First-principles data

compound; symmetry; system; functional; remark; result; lab value
Al₂Ge₂O₇; Fdd2, orthorhombic; -; r²SCAN; -; atomic volume 11.3 Å³/atom; Al2Ge2O7 (C2/c): volume = 11.39 Å³/atom (diffraction)
Cu₂Li₂SiTe₃Se; Pnma, orthorhombic; -; HSE06 with spin-orbit coupling; -; "minimum direct gap minus fundamental gap from HSE06 with spin-orbit coupling 0.24 eV; Eg(HSE06) − Eg(HSE06+SOC) 0.17 eV"; -
HfScCs₂O₃N; P2₁/m, monoclinic; -; HSE06; -; calculated band gap 3.95 eV; -
(103) Sr₄GeTe₂ surface; I4̄2d, tetragonal; -; r²SCAN; may be polar; surface formation energy 0.55 J m-2; -
Na2CaTaAs3; Pnma; -; r2SCAN, with faces that a learned potential relaxed and DFT didn't; -; E_form of a 5 nm particle from MLFF-relaxed slabs not re-relaxed in DFT -0.626 eV/atom; -
(001) Rh₂ScSi₂ surface; I4/mmm, tetragonal; -; r²SCAN; on the Sc side of (001), next to Sc; r²SCAN co-adsorption energy of adjacent H₂ fragments -0.55 eV; -
(110) TaTiAlO₆ surface; P4₂nm, tetragonal; -; r²SCAN; -; ionization energy 7.84 eV; -
CsKNaPO4; P213; -; r²SCAN; -; enthalpy of formation -2.34 eV/atom; -
Zn₇Fe₄₀Ti; Cm, monoclinic; -; r²SCAN; -; "density ρ 7.81 g/cm³; formation energy ΔEcp relative to the most competing phases 27 meV atom⁻¹; crystal binding energy relative to isolated atoms 4.20 eV/atom; density of states at the Fermi energy 0.64 per eV per atom"; -
Ra(NO3)2; R-3m; (0001) surface; r2SCAN+rVV10; -; surface formation energy 0.08 J m-2; -
W₄Nb₉NaSe₂; P4/mmm, tetragonal; -; r²SCAN; -; calculated band gap 0.00 eV; -
W₃PbLi₂O₁₂; P2/c, monoclinic; -; r2SCAN+U; -; O vacancy formation energy E_vac at the surface -1.00 eV; -
Mo₁₂Mg₁₁O₄₈; P1̄, triclinic; -; r2SCAN+U; the magnetic order is undecided; "site magnetic moment (max.) 0.45 Bohr magnetons; magnetization 0.00 T; energy advantage of parallel spin alignment over the best alternative arrangement -1 meV per magnetic atom"; -
V₅O₆; P3₁12, trigonal; -; r²SCAN; -; net magnetization 0.00 μB/atom; -
NiBF₅; P1̄, triclinic; -; r2SCAN+U+rVV10; -; enthalpy of formation -2.70 eV/atom; -
V₅Nb₅K₆O₂₈; Cm, monoclinic; -; r²SCAN; -; K0 44 GPa; -